We ran GGA-PBEsol on the (001) surface of Pt8PdAl2 in C2/m (5.9 Å film) and found that its surface formation energy is 2.03 J/m^2.
When a Li<sub>Pd</sub> center (site 2 of 2) in alpha-NbPd<sub>3</sub> (1 out of 27) is calculated with r²SCAN, the density of states N(E) averaged over approximately E<sub>F</sub> ± 0.4 eV is 0.488 states/eV per atom.
We ran r²SCAN on GeHfPd in Pnma, orthorhombic and found that its polycrystalline shear modulus in the Voigt-Reuss-Hill approximation is 84.20 GPa, its Young's modulus (Voigt–Reuss–Hill average) is 216.5 GPa, its Voigt-Reuss-Hill Poisson ratio ν<sub>VRH</sub> is 0.285, its speed of sound (longitudinal, polycrystalline) is 4.873 km/s, its transverse acoustic velocity v<sub>T</sub> in polycrystalline form is 2.671 km/s and its Debye temperature from elastic wave velocities is 346.4 K.
When As<sub>4</sub>GePbZn<sub>2</sub> in C2, monoclinic is calculated with GGA-PBEsol, the lattice parameter a is 8.179 Å, the unit-cell edge length b is 11.62 Å, the length of lattice vector c is 5.786 Å, the calculated density is 6.060 g/cc, the mean NN distance is 2.474 Å and the average distance between Pb and its 4 nearest neighbours is 2.694 Å.
We ran SCAN on Re substituting for Si (site 2 of 2) in Pd2Si in P-62m (16.7% Re) and found that its density of states N(E) averaged over approximately E<sub>F</sub> ± 0.4 eV is 0.367 states/eV per atom.
We ran HSE on the (0001) surface of Ti2Ni2Zn3 in R-3m (12.4 Å film) and found that its calculated energy band gap is 0.00 eV.
When Fe3Si in Fm-3m is calculated with SevenNet-0 (machine-learned potential), the cell volume per atom is 11.0 A^3/atom. Experiment gives it a volume of 11.24 Å³/atom (diffraction).
We ran HISS on Al<sub>2</sub>MnPdPt<sub>2</sub>Ti<sub>2</sub> in P-4m2, tetragonal and found that its density of states N(E) averaged over approximately E<sub>F</sub> ± 0.4 eV is 0.309 states/eV per atom.